Computed values

Formula & Symmetry & System & Functional & Remark & Result & measured \\
\hline
Hg3AlSn4 & Cmmm & - & r²SCAN & doubtful: it relaxed to a cell whose proportions differ from the given one's by over 8% & electronic DOS in a window of about ±0.2 eV centered on the Fermi energy 0.487 states/eV per atom & - \\
tetragonal Cr7V & I4/mmm, no. 139 & - & LDA & - & electronic DOS in a window of about ±0.2 eV centered on the Fermi energy 0.621 states/eV per atom & - \\
cubic TlNp3 & Pm-3m, no. 221 & - & HISS & - & electronic DOS in a window of about ±0.2 eV centered on the Fermi energy 0.551 states/eV per atom; DOS spin polarization near EF 34.18 %; largest local magnetic moment (spin contribution) 4.374 μB & - \\
hexagonal Cd3Ru2Y & P6/mmm, no. 191 & P = 5 GPa & SG4 & - & electronic DOS in a window of about ±0.2 eV centered on the Fermi energy 0.954 states/eV per atom & - \\
tetragonal Ni2PdHf3 & P4/mmm, no. 123 & - & LDA & - & electronic DOS in a window of about ±0.2 eV centered on the Fermi energy 0.992 states/eV per atom & - \\
tetragonal AuCoBa2N & P4/mmm, no. 123 & - & rSCAN & - & electronic DOS in a window of about ±0.2 eV centered on the Fermi energy 0.449 states/eV per atom & - \\
L12 Pt3Ag & Pm-3m & +2.25% uniaxial strain along [111], other dimensions held & WC & - & electronic DOS in a window of about ±0.2 eV centered on the Fermi energy 0.974 states/eV per atom; avg. Fermi velocity vF 4.007 10⁵ m/s & - \\
tetragonal Ni3PtFe2V2 & I4mm, no. 107 & - & r²SCAN & - & electronic DOS in a window of about ±0.2 eV centered on the Fermi energy 0.709 states/eV per atom; DOS spin polarization near EF -7.72 %; Hill-averaged shear modulus GH 89.26 GPa; Hill-averaged Young's modulus 233.5 GPa; elastic tensor component C11 249.0 GPa; elastic tensor component C12 187.1 GPa & - \\
monoclinic NiTi4Hf2Sb & Pm, no. 6 & (100) biaxial strain, ε∥ = +1.6%, ε⊥ = 0 & PBEsol & - & electronic DOS in a window of about ±0.2 eV centered on the Fermi energy 1.020 states/eV per atom; E(ε) − E(0) 8.042 meV per atom; mean in-plane stress (negative in compression) 4.489 GPa & - \\
trigonal In2CuCoNi2 & P3m1, no. 156 & lattice parameters set to Ni2AgCuIn2 values & r²SCAN & - & electronic DOS in a window of about ±0.2 eV centered on the Fermi energy 0.466 states/eV per atom; DOS spin polarization near EF -6.52 %; largest local magnetic moment (spin contribution) 1.695 μB & - \\
tetragonal Al2Co2IrFeTi2 & P-4m2, no. 115 & - & MS-B86bl & - & electronic DOS in a window of about ±0.2 eV centered on the Fermi energy 0.256 states/eV per atom; DOS spin polarization near EF 99.46 %; largest local magnetic moment (spin contribution) 0.997 μB & - \\
hexagonal HgI & P63mc, no. 186 & P = 0.5 GPa & rev-vdW-DF2 & doubtful & electronic DOS in a window of about ±0.2 eV centered on the Fermi energy 0.428 states/eV per atom; avg. Fermi velocity vF 3.410 10⁵ m/s & - \\
tetragonal FePd2Ni & P4/mmm, no. 123 & - & MVS & - & electronic DOS in a window of about ±0.2 eV centered on the Fermi energy 0.597 states/eV per atom; DOS spin polarization near EF -59.30 %; largest local magnetic moment (spin contribution) 3.410 μB & - \\
cubic RuCr2 & Fd-3m, no. 227 & - & PBEsol+SOC & - & electronic DOS in a window of about ±0.2 eV centered on the Fermi energy 0.786 states/eV per atom & - \\
cubic AlCoRuZr & F-43m, no. 216 & lattice parameters set to ZrRuCoGa values & PBEsol & - & electronic DOS in a window of about ±0.2 eV centered on the Fermi energy 0.162 states/eV per atom; avg. Fermi velocity vF 3.441 10⁵ m/s; Hill-averaged shear modulus GH 98.74 GPa; Hill-averaged Young's modulus 253.9 GPa; elastic tensor component C11 336.1 GPa; elastic tensor component C12 127.9 GPa & - \\
Mg2Pt3Si & R-3m & on the lattice of Mg2Ni3Si & PBEsol & - & electronic DOS in a window of about ±0.2 eV centered on the Fermi energy 0.251 states/eV per atom & - \\
niggliite (SnPt) & - & - & HSE06 & - & electronic DOS in a window of about ±0.2 eV centered on the Fermi energy 0.302 states/eV per atom; avg. Fermi velocity vF 12.17 10⁵ m/s & - \\
tetragonal CoCuLaP2 & I-4m2, no. 119 & - & HSE06 & - & electronic DOS in a window of about ±0.2 eV centered on the Fermi energy 0.251 states/eV per atom & - \\
Pt2PdNiSi4 & Pm & - & LDA & - & electronic DOS in a window of about ±0.2 eV centered on the Fermi energy 0.278 states/eV per atom & - \\
cubic Ga4Mn & Im-3m, no. 229 & +1.5% [110]/[001] shear strain & rVV10 & not the ground state & electronic DOS in a window of about ±0.2 eV centered on the Fermi energy 0.420 states/eV per atom; DOS spin polarization near EF 49.15 %; largest local magnetic moment (spin contribution) 0.669 μB; E(ε) − E(0) 0.783 meV per atom; shear stress τ 0.932 GPa & unstrained Ga4Mn (cubic PtHg4 type, Im-3m): ordered moment 0.8 μB (for Mn, 1.5 K, neutron powder diffraction) \\
hexagonal AgCaAs & P-6m2, no. 187 & - & LDA & - & electronic DOS in a window of about ±0.2 eV centered on the Fermi energy 0.152 states/eV per atom & - \\
tetragonal PbInCo2Ir2Hf2 & P-4m2, no. 115 & - & TPSS & - & electronic DOS in a window of about ±0.2 eV centered on the Fermi energy 0.264 states/eV per atom; DOS spin polarization near EF 94.04 %; largest local magnetic moment (spin contribution) 1.327 μB & - \\
monoclinic Pd3ZrGe2Si2 & Pm, no. 6 & - & SG4 & - & electronic DOS in a window of about ±0.2 eV centered on the Fermi energy 0.362 states/eV per atom & - \\
rhombohedral Cu4BaP2 & R-3m, no. 166 & - & LDA & - & electronic DOS in a window of about ±0.2 eV centered on the Fermi energy 0.259 states/eV per atom & - \\